| crystal | symmetry | method | result | measured |
|---|---|---|---|---|
| zinc telluride | - | HSEsol | volume 28 Å³ per atom | volume = 28.22 Å³/atom (diffraction) |
| tetragonal CaFe2Se4 | I422 | DFT (r2SCAN) | volume 24 Å³ per atom | - |
| KEuCu2Te4 | P4mm | DFT (r2SCAN) | formation energy -0.8 eV per atom | - |
| rhombohedral KH3F4 | R-3c | DFT (r2SCAN) | volume 11 Å³ per atom | volume = 11.86 Å³/atom (diffraction) |
| monoclinic Na2PbTiO4 | Cm | DFT (r2SCAN) | magnetic moment 0.0 μB per atom | - |
| tetragonal bismuth oxychloride | - | r²SCAN+rVV10 | magnetic moment 0.0 μB per atom | - |
| tetragonal CaRe2Ru2B4 | P-4 | DFT-PBE | density 9.55 g/cm³; energy above competing phases 44 meV/atom; cohesive energy 6.53 eV/atom; states at Fermi level 0.38 per eV per atom | - |
| trigonal Rb2CrF6 | P-3m1 | r²SCAN+U | formation energy -3.0 eV per atom | - |